DFT results

formula & space group & system & theory & remark & result & experiment \\
\hline
WMo & Fd-3m & (111) surface, 7.3 Å film & r²SCAN & - & calculated band gap 0.00 eV & - \\
SrSe2 & C2/c & substitutional phosphorus on the selenium site, 1 in 16 & r²SCAN & - & mean distance from the doped site to its nearest neighbour 2.243 Å; change in volume per atom 0.772 % & - \\
beta-gallia & - & substitutional nickel on the gallium site (4-fold site), 1 in 12 & DD-r2SCANH & - & calculated widest gap near the Fermi level 4.423 eV; calculated gap between filled and empty levels 4.423 eV; net spin moment of the cell 3 μB; largest spin moment on one atom 2.163 μB & undoped Ga2O3 (beta, monoclinic, C2/m): band gap 4.6 eV (powder, 300 K, diffuse reflectance) \\
RbKSb2S4 & C2 & substitutional germanium on the antimony site (site 2 of 2), 1 in 8 & GGA-PBEsol & - & substitution energy 0.59 eV & - \\
Cd5STe4(100) slab & Imm2 & 6.7 Å film & WC & - & ionization potential 5.40 eV & - \\
Mg6STe5 & C2/m & - & GLLB-SC & - & calculated band gap 1.88 eV & - \\
Ga6Te5Se & Cm & sheet, 1 layer & HSE06+D3 & - & cleavage energy 0.18 J/m² & - \\
CaTi2O4 & Cmcm & - & PBEsol+DMFT & - & largest lasting moment of a d shell in the paramagnet 0.228 μB; largest instantaneous moment of a d shell 1.336 μB & - \\
La3Ni2N3Sb2 & I4/mmm & - & vdW-DF2 & - & calculated band gap 0.00 eV & - \\
VFe5S8 & Pm & - & PET-OMat-S (machine-learned potential) & - & bulk modulus 53 GPa & - \\
Ca5SbP2 & I4/mcm & neutral calcium vacancy (3-fold site), 32-atom cell & r²SCAN & - & mean outward shift of the defect site's first shell of neighbours 0.091 Å; largest shift of a host atom 0.316 Å & - \\
In3Ga2Al3As8 & P222 & neutral indium vacancy (site 2 of 3), 32-atom cell, from the pure elements & LDA & doubtful: it includes the strain energy of another functional's geometry & defect formation energy 3.60 eV & - \\